GeO8P2Sr (C2/m, #12), substitutional lead on the germanium site (Pb(Ge)), 1 of 4 replaced | DFT-r2SCAN | lattice constant a: 7.951 Å | lattice constant b: 5.151 Å | lattice constant c: 7.438 Å | mean distance from the doped site to its 6 nearest neighbours: 2.125 Å | change in volume per atom: 3.704 %
L10 PtV, (110) face, 9.4 Å thick | DFT-HSE06 | calculated band gap: 0.00 eV
GeNbRu (P-6m2, #187), (11-20) face, 6.4 Å thick | DFT-r2SCAN | density of states within about 0.2 eV of the Fermi level: 0.886 states/eV per atom
Ta3Nb4CN6 (I4mm), O substituting for N (site 3 of 6), 16.7% O | DFT-r2SCAN | density of states within about 0.4 eV of the Fermi level: 0.404 states/eV per atom
Al4C4PbV7 (Cm, #8), small pair separation | DFT-PBEsol | density of states within about 0.4 eV of the Fermi level: 0.522 states/eV per atom
C5Si4Ti (Cm, #8), neutral carbon vacancy (V(C)) (site 4 of 5), simulation box of 30 atoms | DFT-r2SCAN | calculated widest gap near the Fermi level: 0.579 eV | calculated gap between filled and empty levels: 0.033 eV
BaCaO2 (P4/mmm, #123) | DFT-HSE06 | volume: 18.0 Å³ per atom
Ti2SnO6 (P-31m), (10-10) surface, 13.0 Å film | optPBE-vdW | electron affinity: 5.08 eV
Bi2S3O12 (C2/c), Nb substituting for S (site 1 of 2), 1 in 6 | DFT-PBEsol | calculated widest gap near the Fermi level: 4.135 eV | calculated gap between filled and empty levels: 0.000 eV
Ag2Pd (Pnma, #62), (001) face, 9.1 Å thick | DFT-r2SCAN (remark: doubtful) | work function: 4.49 eV
CdTe (Pbca), (010) surface, 18.4 Å film | DFT-HSE06 | calculated smallest direct gap: 2.027 eV [experimental value: bulk CdTe (zincblende, F-43m): band gap = 1.49 eV (single crystal, spectroscopic ellipsometry)]
Pd7Cu4In (P-1), (001) surface, 13.2 Å film | optPBE-vdW | density of states within about 0.2 eV of the Fermi level: 0.469 states/eV per atom
OSc3 (R-3c, #167), (10-10) face, 8.1 Å thick | DFT-r2SCAN | work function: 3.06 eV
CaHSBr (P63mc), (11-20) surface, 8.7 Å film | r²SCAN+SOC | electron affinity: 2.00 eV
LaSc2Zn (P4/mmm, #123) | DFT-PBEsol | density of states within about 0.4 eV of the Fermi level: 1.203 states/eV per atom
Se (P212121, #19), neutral vacancy (V(Se)) (site 4 of 4), simulation box of 32 atoms | DD-RSH-CAM | calculated widest gap near the Fermi level: 2.564 eV | calculated gap between filled and empty levels: 2.564 eV [experimental value: undoped Se (P3121): band gap = 1.74 eV]
AgCu3In (P-1, #2), (001) face, 12.1 Å thick | DFT-PBEsol | surface energy: 1.12 J/m²
SeTe3Zn4 (P3m1, #156), substitutional aluminum on the zinc site (Al(Zn)) (site 2 of 4), doped with 6.25% aluminum | DFT-PBEsol | calculated widest gap near the Fermi level: 0.424 eV | calculated gap between filled and empty levels: 0.000 eV
Ba6Ni5O15 (R32, #155), substitutional cobalt on the nickel site (Co(Ni)) (site 3 of 3), 1 of 5 replaced | DFT-PBEsol (remark: doubtful: the cell isn't fully relaxed) | net spin moment of the cell: 3 μB | largest spin moment on one atom: 1.640 μB
Au3Cu2In (Cmmm, #65), (010) face, 12.9 Å thick | r²SCAN+SOC | work function: 4.61 eV
FeNi4Pd (C2/m, #12), (110) face, 6.4 Å thick | DFT-HSE06 (remark: doubtful: the cells may be in different spin or electronic states, so their differences needn't come from the stated change) | density of states within about 0.2 eV of the Fermi level: 0.264 states/eV per atom | spin polarisation near the Fermi level: -27.13 % | largest spin moment on one atom: 3.511 μB
zinc-blende MgSe (F-43m), Rh substituting for Mg, 6.25% Rh | DFT-HSE06 | lattice constant a: 5.946 Å | mean distance from the doped site to its 4 nearest neighbours: 2.538 Å | change in volume per atom: -0.358 %
CuIr2Si3Sr2 (Amm2, #38), (010) face, 8.4 Å thick | DFT (LDA) (remark: doubtful: it includes the strain energy of another functional's geometry) | surface energy: 1.64 J/m²
LuO2Rb (P63/mmc, #194) | DFT-HSE06 | calculated smallest direct gap: 5.115 eV